YScN2 (P4/mmm, tetragonal), -4.5% [100] uniaxial strain; DFT-PBE; lowest optical-branch frequency at the BZ center (negative for an imaginary mode) -182.9 cm-1
NbSi3C2Ge2 (Amm2, orthorhombic), under an applied pressure of 5 GPa; DFT-PBEsol; atomic volume 15.0 Å³/atom
Hf2TiO6 (Immm, orthorhombic); DFT (r2SCAN) (remark: doubtful: it includes the strain energy of another functional's geometry); ΔE_f -3.56 eV atom⁻¹
BaPbZr2O6 (Pmm2, orthorhombic); r2SCAN+rVV10; electron effective mass 0.71 m₀
SbAsN2, isolated sheet, strained +2.25% along both in-plane axes; DFT-PBE; conduction band minimum below the vacuum level 3.13 eV
CoNi2Ru (P3m1, trigonal); MACE-MPA-0 (machine-learned potential); atomic volume 11.8 Å³/atom
15R-ZnS; DFT-PBEsol; atomic volume 19.2 Å³/atom; vs experiment: volume = 19.85 Å³/atom (15-layer polytype, diffraction)
Co3NiSi8 (Pm-3m, cubic), +2% [110] uniaxial strain; SCAN; D(E) averaged from about 0.4 eV below to about 0.4 eV above E_F 0.280 states/eV per atom